First-principles data

As measured, MnS (F-43m) has a volume of 21.95 Å³/atom (diffraction). With LDA, we obtain for MnS (manganese monosulfide) (P63/mmc) a volume per atom of 12.3 A^3/atom. With MS2, we obtain for Nb6CoCu (Pm-3) (remark: doubtful: the average over energy may be far from the value at the Fermi level itself, and can even change the other way) a density of states within about 0.2 eV of the Fermi energy of 0.890 states/eV per atom. Calculations on GaAl4Sb5 (Cm) (+2.4% biaxial strain in the (100) plane, other dimensions held) with LDA yield an effective mass of electrons of 0.03 m0. Calculations on SrCeO3 (P3m1) (-1.5% biaxial strain in the (0001) plane) with PBE yield a static εr of 25.0. Calculations on Pb3Hf2TiO9 (P4/mmm) (at 12 GPa) with PBE yield a volume per atom of 12.9 A^3/atom. With PW91, we obtain for ScCd2NbO6 (P4/mmm) (remark: doubtful: it includes the strain energy of another functional's geometry) an enthalpy of formation of -2.13 eV per atom. With PBEsol, we obtain for half-Heusler ScNiSb (F-43m) a lowest zone-center optical phonon frequency (negative if imaginary) of 204.7 cm^-1. With GW (G₀W₀@PBE), we obtain for Al2TeSe (P-6m2) (+4.5% shear strain between [11-20] and [0001]) a calculated band gap of 1.53 eV.